Simulation summary

## Bi2Te3 in R-3m, #166
CHGNet 0.3.0+D3(BJ) (machine-learned potential) results
mean atomic volume: 33.5 Å^3/atom
experiment: volume = 33.95 Å³/atom (diffraction)

## InCu7O4 in P2/m, -1.5% biaxial strain in the (100) plane
MACE-MPA-0 (machine-learned potential) results
mean atomic volume: 14.1 Å^3/atom